Simulation summary

K2ZnSb2Te5 in P2_1/m, monoclinic
functional: HSEsol
mean atomic volume: 33.7 Å^3/atom

BiGaO3 in P3_1, trigonal
functional: DFT-HSE06
computed bandgap energy: 4.48 eV

Ta2NbNiP2S2 in R3m, rhombohedral
functional: DFT-PBEsol
density ρ: 8.84 g cm⁻³
energy relative to competing phases: 159 meV atom⁻¹
DOS at EF: 0.48 per eV per atom

Sr2YSnN3 in P21/m
functional: DFT-r2SCAN
E_form: -1.00 eV atom⁻¹

SnSi2O5 in P-1, triclinic
functional: r2SCAN+rVV10
mean atomic volume: 14.0 Å^3/atom

TaMoSe4 in P-1, triclinic
functional: r2SCAN+rVV10
net magnetic moment μ: 0.00 μB per atom

beta-AgAlO2
functional: DFT-r2SCAN
mean atomic volume: 12.7 Å^3/atom
observed: volume 12.73 Å³/atom (diffraction)

SrScCoRuAg in Pm
functional: DFT-r2SCAN
density ρ: 6.22 g cm⁻³
energy relative to competing phases: 58 meV atom⁻¹
cohesive energy of the solid: 4.22 eV atom⁻¹
DOS at EF: 0.70 per eV per atom

BiCu4O4 in I4/mmm, tetragonal
functional: r2SCAN+rVV10
E_form: -0.75 eV atom⁻¹

Pd2SnRuTe6 in P2/m, monoclinic
functional: r2SCAN+rVV10
density ρ: 8.09 g cm⁻³
energy relative to competing phases: 38 meV atom⁻¹
cohesive energy of the solid: 3.75 eV atom⁻¹
DOS at EF: 0.33 per eV per atom

Co2B6O9F3(NO3) in R-3, rhombohedral
functional: r2SCAN+U+rVV10
remark: the magnetic order is undecided
maximum local magnetic moment: 2.65 μ_B
μ0M: 0.32 T
lowest energy among non-FM spin configurations, referenced to FM: 0.0 meV per magnetic atom

VRhGa2 in P4/mmm, tetragonal
functional: DFT-r2SCAN
mean atomic volume: 14.0 Å^3/atom

Ba4CeIr2O12 in R-3m, rhombohedral
functional: DFT-r2SCAN
remark: with a gain too small to trust
canting angle from collinear alignment of the spin spiral's closest spins that rotate relative to each other: 76 degrees

FeCoNi2B2 in Fmm2, orthorhombic
functional: DFT-r2SCAN
computed bandgap energy: 0.00 eV

Lu3Fe2Si2As in Cmcm
functional: DFT-r2SCAN
mean atomic volume: 17.8 Å^3/atom

PdAl2O4 in C2/m, monoclinic
functional: DFT-r2SCAN
density ρ: 5.16 g cm⁻³
energy relative to competing phases: 58 meV atom⁻¹
cohesive energy of the solid: 5.71 eV atom⁻¹
DOS at EF: 0.08 per eV per atom

Zr2CuSi in I4_1md, tetragonal
functional: DFT-r2SCAN
density ρ: 6.36 g cm⁻³
energy relative to competing phases: 50 meV atom⁻¹
cohesive energy of the solid: 5.59 eV atom⁻¹
DOS at EF: 0.91 per eV per atom

KCaZnTa2N5 in Cc, monoclinic
functional: DFT-HSE06
net magnetic moment μ: 0.00 μB per atom

InGeSb in Pnma, orthorhombic, pair: In Sb
functional: a learned potential, in random cells that it relaxed and DFT didn't
ordering energy from a machine-learning potential, with cells relaxed by the potential rather than by DFT: 162 meV atom⁻¹

In3C in P2_1/m, monoclinic
functional: DFT-r2SCAN
computed bandgap energy: 0.00 eV

Ti2Zn3Si in Pmm2, orthorhombic
functional: DFT-r2SCAN
mean atomic volume: 14.7 Å^3/atom

Ti2SnRu3O12 in I4_1md, tetragonal
functional: r2SCAN+U
density ρ: 6.05 g cm⁻³
energy relative to competing phases: 45 meV atom⁻¹

KCu2Cl4F in P2_1/c, monoclinic
functional: r2SCAN+rVV10
computed smallest valence-to-conduction band separation at the same k-point: 1.28 eV

GaCl2F in P-1, triclinic
functional: r2SCAN+rVV10
density ρ: 3.21 g cm⁻³
energy relative to competing phases: 41 meV atom⁻¹
cohesive energy of the solid: 3.49 eV atom⁻¹